Computed values

## Zn₂Hg₂SSe₃ (P3m1, #156), (0001) biaxial strain, ε = +1.6%
DFT-HSE06 results
calculated minimum direct band gap: 0.807 eV
strain-induced change in total energy: 3.815 meV/atom
average in-plane stress (σxx + σyy)/2 (tensile > 0): 1.573 GPa

## CuAlSiTe₄ (I4̄, #82), (001) biaxial strain, ε∥ = -3%, ε⊥ = 0
DFT-HSE06 results
calculated minimum direct band gap: 2.126 eV

## C6H5PO3 (P21/m), at 1 GPa
vdW-DF3-opt1 results
calculated minimum direct band gap: 2.596 eV

## Mg4ZnS5 (R3m), on the lattice of Mg4ZnSe5
DFT-HSE06 results
calculated minimum direct band gap: 3.245 eV

## CsHgTlCl₆ (cesium mercury thallium chloride) (P312, #149), ε_[112̄0] = +1%, uniaxial
MVS results
calculated minimum direct band gap: 3.404 eV

## chalcopyrite ZnSnP₂, (001) biaxial strain, ε = -1%
DFT-HSE06 results
calculated minimum direct band gap: 1.737 eV
median of the optical transition energies: 5.077 eV
strain-induced change in total energy: 1.721 meV/atom
average in-plane stress (σxx + σyy)/2 (tensile > 0): -1.177 GPa
experimental value: unstrained ZnSnP2 (chalcopyrite, I-42d): band gap 1.45 eV

## TlRbLi₂Te₂ (thallium rubidium lithium telluride) (P4mm, #99), in the CsRbLi₂Te₂ lattice
DFT-PBEsol results
calculated minimum direct band gap: 1.788 eV

## Al₂Ti₂O₇ (aluminum titanium oxide) (C2/m, #12)
DFT-r2SCAN results
calculated minimum direct band gap: 3.623 eV

## Hg2CdSeTe2 (P3m1)
PBE0 results
calculated minimum direct band gap: 0.701 eV

## FeN₃O₃Br (P6₃mc, #186)
DD-r2SCANH results
calculated minimum direct band gap: 4.077 eV

## orthorhombic-I ZrO2 (Pbca), -0.8% biaxial strain in the (001) plane
GW (G0W0 from HSE06) results
calculated minimum direct band gap: 5.889 eV
experimental value: unstrained ZrO2 (monoclinic, P21/c): smallest direct gap 5.3 eV (electron energy loss spectroscopy)

## C₂₀H₂₀S₂ (P1̄, #2), pressurized to 1 GPa
r2SCAN0 results
calculated minimum direct band gap: 4.180 eV

## CrVO4-type AlPO₄
sX-LDA results
calculated minimum direct band gap: 7.174 eV

## C₄₆H₂₆Br₆N₈O₁₂ (P1̄, #2)
r2SCAN+D3(BJ) results
calculated minimum direct band gap: 1.492 eV

## cubic BaTiO₃ (Pm3̄m, #221), (001) biaxial strain, ε = -0.8%
r2SCAN+SOC results
calculated minimum direct band gap: 2.243 eV
experimental value: unstrained BaTiO3 (Pm-3m): band gap 3.41 eV (thermal gap from high-temperature equilibrium conductivity (above 600 C), conductivity minimum vs PO2)

## Sr₂SnI₆ (strontium tin iodide) (R3̄m, #166), pressurized to 3 GPa
rev-vdW-DF2 results
calculated minimum direct band gap: 1.954 eV

## KGaGeO4 (I-4), -3% uniaxial strain along [110]
DFT-HSE06 results
calculated minimum direct band gap: 3.847 eV

## Li₂MgGe (lithium magnesium germanide) (F4̄3m, #216)
PBEsol0 results
calculated minimum direct band gap: 2.726 eV

## TlGaF₆ (thallium gallium fluoride) (R3̄, #148), (0001) biaxial strain, ε = +1.5%
DFT-PBEsol results
calculated minimum direct band gap: 2.928 eV

## MgPb₃Se₂Te₂ (Cmmm, #65)
DFT (LDA) results
calculated minimum direct band gap: 0.309 eV

## SnSO3 (P21/m)
DFT (LDA) results
calculated minimum direct band gap: 2.907 eV

## LaAg₅Te₄ (lanthanum silver telluride) (C2/m, #12)
mBJ results
calculated minimum direct band gap: 0.795 eV

## Cu₂AlInO₄ (copper aluminum indium oxide) (R3̄m, #166)
optB88-vdW results
calculated minimum direct band gap: 1.175 eV

## Pb4SnSe2Te3 (R-3m), +2.25% biaxial strain in the (0001) plane
DFT-HSE06 results
calculated minimum direct band gap: 0.804 eV
strain-induced change in total energy: 6.626 meV/atom
average in-plane stress (σxx + σyy)/2 (tensile > 0): 1.461 GPa

## CdBiAsO₅ (P1̄, #2)
mBJ results
calculated minimum direct band gap: 4.677 eV

## Cs₂UO₂Cl₄ (C2/m, #12), (010) biaxial strain, ε = +1.5%
DFT-PBEsol results
calculated minimum direct band gap: 2.402 eV

## orthorhombic Ca₂Sn
DFT-HSE06 results
calculated minimum direct band gap: 0.400 eV
experimental value: band gap 0.9 eV (298 K, from conductivity slope or optical absorption edge, not stated which)

## La₂YAlO₆ (lanthanum yttrium aluminum oxide) (R3̄, #148)
DFT-HSE06 results
calculated minimum direct band gap: 6.283 eV

## CsRbMg2Bi2 (P4mm)
mBEEF results
calculated minimum direct band gap: 0.927 eV

## cubic spinel ZnGa₂O₄
GW (G0W0 from PBEsol) results
calculated minimum direct band gap: 4.539 eV

## Li₂O (lithium oxide) (Pnma, #62), pressurized to 4 GPa
DFT-HSE06 results
calculated minimum direct band gap: 8.028 eV
mh* (harmonic average over directions): 1.418 m_0

## C₂H₂N₂O (Pnma, #62)
evGW0@r2SCAN results
calculated minimum direct band gap: 8.011 eV